DFT results

1. C15 TaCo<sub>2</sub>: DFT-PBEsol net magnetization 0.13 μB/atom
2. CoFe in Cmmm: LAK net magnetization 2.34 μB/atom [observed: CoFe (ordered CsCl type, Pm-3m): saturation moment per atom 2.5 μB (298 K, atomically ordered, approximate value)]
3. PbVO3 in P4mm, +1.6% biaxial strain in the (110) plane, other dimensions held: DFT (r2SCAN) net magnetization 0.20 μB/atom
4. FeNi2O3 in P-3m1, +1.6% biaxial strain in the (10-10) plane, other dimensions held: DFT-PBEsol (remark: not the ground state) net magnetization 1.24 μB/atom
5. RuMn<sub>3</sub>N in C2: DFT-PBEsol (remark: not the ground state; doubtful) net magnetization 0.70 μB/atom
6. Ba<sub>3</sub>Fe<sub>2</sub>O<sub>5</sub>F<sub>2</sub> in I4/mmm: DFT (r2SCAN) net magnetization 0.00 μB/atom
7. Ti<sub>2</sub>S<sub>2</sub>Te in I4<sub>1</sub>md, in the unit cell of Ga<sub>2</sub>S<sub>2</sub>Te: WC net magnetization 0.24 μB/atom
8. Cu<sub>2</sub>FeSnS<sub>4</sub> in Fmm2, +1% uniaxial deformation along [100]: PBE0 net magnetization 0.00 μB/atom
9. Fe<sub>2</sub>SiO<sub>5</sub> in Cmc2<sub>1</sub>: DFT (r2SCAN) net magnetization 0.00 μB/atom
10. NdFeO3 in Pm-3m, at 10 GPa: DFT-PBEsol (remark: not the ground state) net magnetization 1.17 μB/atom
11. ordered Zr<sub>0.5</sub>Ti<sub>0.5</sub>Cu in P4mm, biaxially strained by +1% in the (001) plane: DFT-PBEsol (remark: doubtful) net magnetization 0.25 μB/atom
12. Cr<sub>2</sub>CoPb in Fm-3m: DFT (r2SCAN) net magnetization 2.16 μB/atom
13. Eu<sub>2</sub>Mn<sub>12</sub>P<sub>7</sub> in P-6: PBE+U net magnetization 0.20 μB/atom
14. MnS2 in Fd-3m: rev-vdW-DF2 net magnetization 0.95 μB/atom
15. ordered MnSe<sub>0.5</sub>Te<sub>0.5</sub> in P-4m2: LAK (remark: not the ground state) net magnetization 2.50 μB/atom
16. MnFePtCo<sub>5</sub> in Pmmm: DFT-PBEsol net magnetization 1.55 μB/atom
17. Br3 Cl3 K2 Ru1 in R3m, +3% biaxial strain parallel to (0001): DFT-PBE net magnetization 0.22 μB/atom
18. La<sub>2</sub>ScTiO<sub>6</sub> in P4/mmm, pressure: 8 GPa: DFT-PBEsol (remark: doubtful) net magnetization 0.00 μB/atom
19. CdCoO<sub>2</sub> in R-3m, biaxially strained by -3.6% in the (11-20) plane: DFT (r2SCAN) net magnetization 0.75 μB/atom
20. NiAs-type CrTe, biaxially strained by -1% in the (0001) plane: DFT (LDA) net magnetization 1.72 μB/atom [observed: unstrained CrTe (B8_1 (NiAs type), P63/mmc): saturation moment per atom 1.23 μB (given as 2S)]
21. WTiS3Te in P3m1: PBE+D3(BJ) net magnetization 0.06 μB/atom
22. LuNiBi in F-43m, in the unit cell of LuNiSb: DFT-PBE net magnetization 0.00 μB/atom
23. Co<sub>2</sub>PdPtNi<sub>2</sub> in P3m1, -0.8% uniaxial deformation along [0001]: DFT-PBEsol net magnetization 0.92 μB/atom
24. double perovskite barium iron molybdate in No. 225, uniaxial [111] strain of +1.5%, laterally clamped: DFT-PBEsol net magnetization 0.40 μB/atom [observed: unstrained Ba2FeMoO6 (Fm-3m): saturation moment per atom 0.372 μB (polycrystal, 10 K, SQUID magnetometry)]
25. Fe<sub>3</sub>CoPd<sub>3</sub> in Imm2, in the unit cell of Fe<sub>3</sub>CoNi<sub>3</sub>: DFT-PBEsol net magnetization 1.29 μB/atom
26. Re4Se5Te3 in P3m1, trigonal: PBE+D3(BJ) net magnetization 0.07 μB/atom
27. CrMn<sub>2</sub>Sn in Fm-3m: DFT-PBE (remark: doubtful) net magnetization 0.00 μB/atom
28. Fe2AsI, sheet, +1% uniaxial strain in its plane, at right angles to a shortest lattice vector, other dimensions held: rVV10 net magnetization 1.28 μB/atom
29. Ni<sub>2</sub>BiPO<sub>6</sub> in Cmcm: PBE+U net magnetization 0.00 μB/atom
30. PbNdZnTaO6 in F-43m, at 5 GPa: DFT-PBE net magnetization 0.30 μB/atom
31. FeNi2Cu in R3m: DFT-PBEsol net magnetization 0.83 μB/atom
32. Na<sub>4</sub>FeO<sub>3</sub> in Cc, -1% uniaxial deformation along [001]: DFT (r2SCAN) net magnetization 0.50 μB/atom